scandium tantalate in Cmmm, orthorhombic ((001) plane strained biaxially by -1.6%) was studied in PBEsol, where its energy relative to the unstrained cell equals 7.294 meV/atom and its mean in-plane stress, positive in tension equals -5.916 GPa.
Within r²SCAN, La8Ni2V2O17 in C2, monoclinic is found to have a net magnetic moment of 0.28 μB/atom.
YFeNi4Se8 in F-43m (at 3 GPa) was studied in PBE, where its lattice constant a equals 10.37 Å, its density equals 6.018 g/cm³, its mean distance to the nearest neighbour equals 2.437 Å, its shortest distance from Fe to its first shell of neighbours equals 2.424 Å, its longest distance from Fe to its first shell of neighbours equals 2.424 Å and its change in volume equals -3.934 %.
Sr3CdFe2O6 in C2/m, monoclinic was studied in PBE, where its shortest distance from Sr to its first shell of neighbours equals 2.656 Å and its longest distance from Sr to its first shell of neighbours equals 2.736 Å.
delta′-niobium nitride (initial symmetry P63/mmc, configuration 2) was studied in r²SCAN (remark: doubtful: it includes the strain energy of another functional's geometry), where its energy relative to the P63/mmc (form 1) structure equals -221.6 meV/atom.
Within HSEsol, CdZn2Te3 in I-4m2, tetragonal ([001]–[110] shear strain: +3%) is found to have a theoretical smallest direct gap of 1.821 eV.
Within PBEsol, a two-dimensional structure of phosphorus trioxide is found to have a formation energy of -1.63 eV/atom.
rhenium ditelluride in Pnma, orthorhombic was studied in LDA, where its density of states within about 0.4 eV of the Fermi level equals 0.560 states/eV per atom.
Measurements on ScAlO3 (Pnma) find a volume of 9.30 Å³/atom (293 K, diffraction). Within PBEsol, scandium aluminate in Cm, monoclinic is found to have a volume of 11.1 Å³/atom.
Within r²SCAN, SrSn6N8 in Imm2, orthorhombic is found to have a theoretical smallest direct gap of 2.056 eV.
In experiments on unstrained BiTaO4 (phase not stated), the band gap is 2.7 eV. Within HSEsol, bismuth tantalate in Cmmm, orthorhombic (in the unit cell of BiVO4) is found to have a theoretical band gap of 2.15 eV.
Within PBEsol, Ga5C3N in P63mc, hexagonal is found to have a formation energy of 0.28 eV/atom.
As measured, unstrained PbFCl (P4/nmm) has a refractive index of 2.15 (single crystal, at 420 nm). matlockite PbFCl (+3% equibiaxial strain in (001), other strain components zero) was studied in PBE, where its lowest optical phonon at the zone centre (negative if imaginary) equals -41.33 cm⁻¹, its mean electronic relative permittivity equals 4.410, its long-wavelength refractive index (mean over directions) equals 2.100 and its birefringence (extraordinary less ordinary index) equals -0.114.
Experimentally, unstrained NiCu2Zn (P4/mmm) has a volume of 12.01 Å³/atom (diffraction). Within CHGNet 0.3.0 (machine-learned potential), NiCu2Zn in P4/mmm, tetragonal ((001) plane strained biaxially by +0.8%) is found to have a volume of 12.0 Å³/atom.
Within HSE06@PBE, a sheet of CaCl2 (+3% uniaxial strain in its plane, at right angles to a shortest lattice vector, other dimensions held) is found to have an ionization energy of 9.10 eV.
Mg2SSe in Ima2, orthorhombic was studied in LDA, where its energy relative to the P-4m2 order equals 0.919 meV/atom.